First-principles data

formula & symmetry & case & method & computed direct gap E$_{g}$,dir [eV] & expt. \\
\hline
orthorhombic Ge2 O6 Ti1 Zr1 & Pmm2 & pressurized to 3 GPa & GGA-PBE & 2.117 & - \\
rhombohedral Al3 Ga1 O6 & R3 & (0001) plane strained biaxially by +2% & GW (G0W0 from PBE) & 6.754 & Al3 Ga1 O6 (alloy, R-3c): band gap = 7.88 eV (film, XPS energy-loss onset) \\